Computed values

TiNi2Rh (No. 123)
functional: r²SCAN
largest atomic moment: 0.42 μB
magnetisation: 0.17 T
size of the spin polarisation at Fermi level: 58 %
lead of parallel spins over the best other order: 23 meV per magnetic atom

LiNiMnO4 (No. 74)
functional: HSE
largest atomic moment: 2.62 μB
magnetisation: 0.71 T

GdBrF2 (No. 166)
functional: r²SCAN
remark: the magnetic order is undecided
largest atomic moment: 6.88 μB
magnetisation: 1.09 T
lead of parallel spins over the best other order: 0.0 meV per magnetic atom

NaUCl6 (No. 163)
functional: r2SCAN+rVV10
remark: the magnetic order is undecided
largest atomic moment: 1.09 μB
magnetisation: 0.05 T
lead of parallel spins over the best other order: 0.0 meV per magnetic atom

Ca7TiSn4Se16 (No. 12)
functional: HSEsol
remark: the magnetic order is undecided
largest atomic moment: 0.79 μB
magnetisation: 0.00 T

Na7Sr8Mn8SnH48 (No. 8)
functional: r²SCAN
remark: the magnetic order is undecided
largest atomic moment: 1.70 μB
magnetisation: 0.10 T
lead of parallel spins over the best other order: -9 meV per magnetic atom

K2MgNiF6 (No. 225)
functional: r2SCAN+U
largest atomic moment: 1.76 μB
magnetisation: 0.00 T
lead of parallel spins over the best other order: -0.8 meV per magnetic atom

Ba2BiFeS5 (No. 62)
functional: r2SCAN+rVV10
largest atomic moment: 3.47 μB
magnetisation: 0.00 T
lead of parallel spins over the best other order: -16 meV per magnetic atom
observed: ordered moment 3.78 μB (for Fe, at a low temperature, by neutron diffraction, on a powder)